DFT results

Experiment gives IrW (Pmma) a volume of 14.78 Å³/atom (diffraction). B19 IrW [#51] was studied in DFT (r2SCAN), where its volume equals 14.9 Å³/atom.